RbSb2F11 [P-1] was studied in r2SCAN meta-GGA, where its formation energy equals -2.62 eV/atom.

Within HSE06 hybrid DFT, 36H-silicon carbide [P3m1] is found to have a calculated band gap of 2.72 eV. When SiC (hexagonal, P63mc) is measured, the band gap is 3.0 eV (300 K).

Na3N [R-3m] was studied in r2SCAN+rVV10, where its volume equals 29.3 Å³/atom. Experimentally, Na3N (Pm-3m) has a volume of 26.37 Å³/atom (293 K, diffraction).

Within r2SCAN+rVV10, tin dioxide (SnO2) [C2/m] is found to have a lowest optical vibration of 107 cm⁻¹, a highest vibration at Γ, with the longitudinal shift of 772 cm⁻¹ and a total width of the hyperbolic ranges of 433 cm⁻¹.